Q: What does LDA give for ordered PtGe₀.₂₅Si₀.₇₅ (space group Pmn2₁, orthorhombic)?
A: The density of states N(E) averaged over approximately EF ± 0.4 eV is 0.258 states/eV per atom.

Task: estimate the GGA-PBEsol result for a germanium-for-silicon substitution in pyrite-type SiP₂ (space group Pa3̄, cubic) (1-in-8 replacement).
Answer: density of states N(E) averaged over approximately EF ± 0.4 eV 0.152 states/eV per atom

Q: What does HSE06@PBE give for alpha-Ga₂O₃?
A: The calculated band gap is 4.40 eV.
When Ga2O3 (R-3c) is measured, the band gap is 5.1 eV (α, corundum).

Task: estimate the B3LYP result for orthorhombic LaScO3 (space group Pnma).
Answer: calculated Eg^dir 6.166 eV
Experiment gives it a band gap of 6.0 eV (onset of optical conductivity).

Task: estimate the GGA-PBEsol result for NaFeAs (space group P4/nmm).
Answer: density of states N(E) averaged over approximately EF ± 0.4 eV 0.580 states/eV per atom

Task: estimate the HSE06@PBE result for the (010) face of Y₂HfSiO₇ (space group Cm, monoclinic) (9.2-Å-thick slab).
Answer: calculated band gap 5.50 eV

Task: estimate the EAM (force field) result for the (100) face of Zr₄CoAu (space group I422, tetragonal) (10.0-Å-thick slab).
Answer: γ_surf 1.25 J m⁻²

Task: estimate the MACE-MPA-0 (machine-learned potential) result for Sc₂TiSiO₇ (space group Cm, monoclinic).
Answer: G_VRH 58.26 GPa, modulus of elasticity (Hill average) 153.2 GPa, Γ-point frequency of the computational cell's topmost phonon branch 923.6 cm⁻¹, mixing energy relative to Sc₂Si₂O₇ and Sc₂Ti₂O₇ in the C2/m structure 11.66 meV/atom, Poisson's ratio (Voigt–Reuss–Hill average) 0.314 and longitudinal wave velocity of the polycrystalline aggregate 8.056 km s⁻¹

Task: estimate the GGA-PBEsol result for a neutral vacant gallium site (site 5 of 5) in Ga₅AlP₆ (space group Pm, monoclinic) (24-atom host supercell) (remark: doubtful).
Answer: total spin moment ms of the cell 0.100 μ_B and maximum atom-resolved spin moment 0.023 μ_B

Q: What does GGA-PBE give for Cu3Au-type VIr₃?
A: The density of states N(E) averaged over approximately EF ± 0.2 eV is 0.540 states/eV per atom and the ⟨vF⟩ is 4.784 10⁵ m/s.

Q: What does GGA-PBEsol give for a neutral silicon-on-lead antisite in PbSi₂C₃ (space group P6₃mc, hexagonal) (36 atoms per supercell, pure elements as reference)?
A: The energy of formation is -4.66 eV.

Task: estimate the GGA-PBEsol result for the (111) surface of L12 FePd3 (space group Pm-3m) (6.6 Å film).
Answer: density of states N(E) averaged over approximately EF ± 0.2 eV 0.923 states/eV per atom, spin polarization near EF -45.45 % and maximum atom-resolved spin moment 3.241 μ_B

Task: estimate the GGA-PBEsol result for a neutral vacant hafnium site (4-fold site) in HfGe₂N₄ (space group R3m, rhombohedral) (28-atom host supercell) (remark: doubtful).
Answer: calculated largest energy gap near the Fermi level 0.409 eV

Task: estimate the r2SCAN+D4 result for the (001) face of fcc Al (10.0-Å-thick slab).
Answer: E_vac − EF 4.39 eV
As measured, it has a work function of 4.41 eV (fcc, (001) face).

Task: estimate the HSE03 result for BaPbF₂ClI (space group Pm, monoclinic).
Answer: calculated band gap 4.21 eV

Q: What does PET-OMAD-S (machine-learned potential) give for BAl2InSb2As2 (space group Amm2)?
A: The longitudinal wave velocity of the polycrystalline aggregate is 4.515 km s⁻¹, the polycrystalline transverse sound velocity is 2.492 km s⁻¹ and the θD from elastic constants is 285.8 K.